Compound  Space group  System  Method  Remark  Volume [Å3/atom]  measured
AuAlAsCl  R3m  -  PBE  -  25.9  -
PbSi3  P2/m  -  CHGNet 0.3.0 (machine-learned potential)  doubtful: it relaxed to a cell whose proportions differ from the given one's by over 8%  24.8  -
AgAuTcCl6  R3  -  LDA  -  20.5  -
SnSi3  P3m1  external pressure of 1.5 GPa  PBEsol  -  22.6  -
WSSe  P-6m2  -  GFN1-xTB (tight binding)  doubtful: it relaxed to a cell whose proportions differ from the given one's by over 8%  17.8  -
Fe3Co  Pm-3m  -  LAK  doubtful  10.4  -
In6Te2Se3S  Cm  ε_biax = -4.5% in the (010) plane  MACE-MPA-0+D3(BJ) (machine-learned potential)  -  29.6  -
HgZn3S2Te2  P3m1  ε_biax = -3% in the (0001) plane  PET-MAD-S 1.6 (machine-learned potential)  -  24.6  -
BiInNi2O6  R3  -  PET-OMat-S (machine-learned potential)  -  12.1  -
B2 TiAu  -  -  PBE  -  17.6  volume 17.23 Å³/atom (diffraction)
Nb  -  external pressure of 16 GPa  GFN1-xTB (tight binding)  -  17.1  Nb (Im-3m) at ambient pressure: volume 18.56 Å³/atom (diffraction)
In3GaAl2Sb6  P3m1  ε_biax = -0.5% in the (11-20) plane  PBEsol  -  31.4  -